Compound & Space group & System & Theory & Remark & IP [eV] & expt. \\
\hline
theta-Al2O3 & C2/m & (001) surface, 5.5 Å film & PBEsol & - & 6.62 & - \\
hafnium titanate(010) & P2$_1$/m & film thickness 7.7 Å & HSEsol & - & 8.59 & - \\
CdZn$_4$Se$_5$(11-20) & R3m & film thickness 4.1 Å & rev-vdW-DF2 & - & 5.97 & - \\
PbZnO2 & P4mm & sheet, 4 layers & HSE06 & doubtful & 4.95 & - \\
dimagnesium silicide & - & film with its surfaces parallel to the (110) planes, ~11 Å thick & PBE & - & 3.96 & - \\
Bi$_3$SbS$_3$Te$_3$ & - & neutral vacant S site (next to 4 Bi and 2 Sb) in a sheet, 20-atom host supercell & PBE & doubtful & 5.00 & - \\
zinc-blende ZnSe(110) & F-43m & film thickness 12.2 Å & r2SCAN & - & 6.01 & ionisation energy 6.82 eV ((110) face) \\
Ga$_4$AlSb$_5$(11-20) & R3m & film thickness 6.5 Å & PBE0 & doubtful: the step to a band edge, which was taken from another method's bands, may not hold here & 5.26 & - \\